We ran r²SCAN on CrIr₃ [Pm3̄m] and found that its volume per atom is 13.9 A^3/atom.
We ran PBEsol on SiGe [R3m] and found that its volume per atom is 21.3 A^3/atom.
We ran PBEsol on ordered Hf₀.₂₅Ti₀.₇₅O₂ [Immm] (+2.25% biaxial strain in the (001) plane) and found that its volume per atom is 11.3 A^3/atom.
We ran SevenNet-0 (machine-learned potential) on Al₅InN₆ [P3̄m1] and found that its volume per atom is 9.0 A^3/atom.
When ordered CoGe₀.₅Si₀.₅ [P2₁] is calculated with r²SCAN, the volume per atom is 11.3 A^3/atom.
We ran PET-OMAD-S (machine-learned potential) on YSc₂N₃ [P2/m] and found that its volume per atom is 12.2 A^3/atom.
When hafnium monosilicide [Cmcm] is calculated with PBE, the volume per atom is 20.1 A^3/atom. Experiment gives HfSi (Pnma) a volume of 16.97 Å³/atom (diffraction).
We ran rev-vdW-DF2 on VReS₄ [P3̄m1] (at 0.5 GPa) and found that its volume per atom is 16.8 A^3/atom.
When ordered Ba₁.₅Sr₀.₅ZrNbO₆ [I4mm] (+0.5% uniaxial strain along [001]) is calculated with PBEsol, the volume per atom is 14.0 A^3/atom.
We ran GFN1-xTB (tight binding) on Si3Ge2Sn [Imm2] and found that its volume per atom is 24.2 A^3/atom.
We ran PBEsol on NaCuI₂O₆ [Pc] and found that its volume per atom is 16.1 A^3/atom.
We ran r²SCAN on Zn₃S₂Se [P3̄m1] and found that its volume per atom is 17.1 A^3/atom.
We ran PBE on AgAl₅Cu [P6̄m2] and found that its volume per atom is 16.0 A^3/atom.
We ran PBEsol on Ca₂Mg₂HfScGe₄ [Amm2] (-0.8% biaxial strain in the (001) plane) and found that its volume per atom is 20.3 A^3/atom.
When Bi2O2Se [I4/mmm] (at 1.5 GPa) is calculated with MACE-MPA-0 (machine-learned potential), the volume per atom is 18.8 A^3/atom. When Bi2O2Se (I4/mmm) at ambient pressure is measured, the volume is 18.49 Å³/atom (diffraction).
When ordered Al₂CTe₀.₅Se₀.₅ [R3m] is calculated with PBEsol, the volume per atom is 17.7 A^3/atom.
We ran PET-MAD-S 1.6 (machine-learned potential) on tetragonal SrTiO3 [I4/mcm] and found that its volume per atom is 11.9 A^3/atom. Experimentally, it has a volume of 11.84 Å³/atom (diffraction).
We ran SCAN on lithium monoboride [P6₃/mmc] and found that its volume per atom is 10.8 A^3/atom.
When In3P2As [C222] (+1.5% uniaxial strain along [010]) is calculated with PBE, the volume per atom is 27.6 A^3/atom.
When MnFe₆Pt [P4/mmm] is calculated with PET-OMat-S (machine-learned potential), the volume per atom is 12.3 A^3/atom.
When La₄YLuO₉ [Cm] is calculated with MACE-MPA-0 (machine-learned potential), the volume per atom is 15.7 A^3/atom.
We ran PBEsol on Mo₂Fe₂NiSi₄ [P3m1] and found that its volume per atom is 13.6 A^3/atom.
When ordered Ti₀.₂₅Zr₀.₇₅O₂ [I4/mmm] is calculated with MACE-MPA-0 (machine-learned potential), the volume per atom is 11.0 A^3/atom.
We ran LDA on α-silicon nitride (+2.4% biaxial strain in the (0001) plane) and found that its volume per atom is 10.7 A^3/atom. In the lab, unstrained Si3N4 (P31c) shows a volume of 10.49 Å³/atom (diffraction).